First-principles data

| formula | space group | system | method | result | observed |
|---|---|---|---|---|---|
| wolframite-type MnMoO₄ | - | - | r²SCAN+U | volume 11.4 Å³/atom | MnMoO4 (C2/m): volume = 14.23 Å³/atom (diffraction) |
| Sr₇CaTa₆V₂O₂₄ | R32, no. 155 | - | DFT-r2SCAN | density 7.24 g/cm³; energy above competing phases 41 meV/atom; cohesive energy 6.68 eV/atom; states at Fermi level 0.13 per eV per atom | - |
| DyZnGa | Pnma, no. 62 | - | DFT-r2SCAN | formation energy -0.65 eV/atom | - |
| CrF2 | P42/mnm | (110) surface | DFT-r2SCAN | surface energy 0.19 J/m2 | - |